We ran RPBE on W₄Se₅Te₃ in No. 156 (uniaxial [11̄00] strain of -0.5%) and found that its hole conductivity effective mass (directional harmonic mean) is 0.980 m₀. When Ti5Nb in Pmmm (+2.4% biaxial strain in the (010) plane, other dimensions held) is calculated with DFT-PBE, the average distance from each atom to its closest neighbor is 2.913 Å, the distance from titanium to the closest atom in its first coordination shell is 2.891 Å and the longest Ti bond length in the first coordination shell is 3.123 Å. We ran DFT-PBEsol on Cr3AlN in Pm-3m and found that its Poisson's ratio (Voigt–Reuss–Hill average) is 0.302, its vL (polycrystal) is 8.281 km s⁻¹, its polycrystalline transverse sound velocity is 4.414 km s⁻¹ and its Debye temperature derived from elastic moduli is 663.6 K. We ran DFT-PBEsol on Li₂H₆SeSO₁₀ in No. 1 (biaxially strained by +1.6% in the (010) plane) and found that its E_strained − E_unstrained is 0.791 meV/atom and its mean biaxial stress (tension positive) is 0.827 GPa. We ran DFT-PBE on Ge₄Si₅C₅ in No. 8 (uniaxial [100] strain of -1.2%) and found that its density of states within about 0.4 eV of the Fermi energy is 0.157 states/eV per atom. When GdNi₄Pb₂ in No. 140 is calculated with PBE+U, the net spin moment is 1.03 Bohr magnetons per atom. When MnRuCo₂Pb₂ in No. 164 (uniaxial [11̄00] strain of +0.75%) is calculated with DFT-PBE, the net spin moment is 0.94 Bohr magnetons per atom. When RbKH₄N₂ in No. 6 (uniaxial [100] strain of +1.5%) is calculated with PBE+D3(BJ), the me* is 0.41 m₀. We ran DFT-PBEsol on Zr2VW3 in Cmmm and found that its atomic volume is 16.7 Å³/atom. When Mg2Zn3O5 in Imm2 (+3% biaxial strain in the (010) plane) is calculated with DFT-PBEsol, the atomic volume is 12.3 Å³/atom. We ran DFT-PBE on Ta2NbCN2 in Cm and found that its enthalpy of formation is -0.91 eV per atom. We ran DFT-PBE on strontium hydride chloride in No. 129 and found that its unit cell dimension a is 4.124 Å, its c is 7.024 Å, its density ρ is 3.449 g/cm³ and its average distance from each atom to its closest neighbor is 2.698 Å. In experiments on it, a = 4.105, c = 6.961 Å (diffraction) and the density is 3.52 g/cm³ (PbFCl type).